DFT results

Crystal & Symmetry & Case & Method & Mean atomic volume [Å3/atom] & expt. \\
\hline
cubic CdTe & - & under biaxial strain of +0.75% in the (001) plane & PBEsol & 34.4 & unstrained CdTe (F-43m): volume = 34.01 Å³/atom (diffraction) \\
Nb₂TaRb₃O₉ & Cm & - & PBEsol & 13.3 & - \\
Zn₃PbSe₂Te₂ & R3m & - & PET-MAD-S 1.6 (machine-learned potential) & 30.2 & - \\
LiBGeO₄ & I-4 & - & SevenNet-l3i5+D3(BJ) (machine-learned potential) & 10.1 & volume = 9.99 Å³/atom (diffraction) \\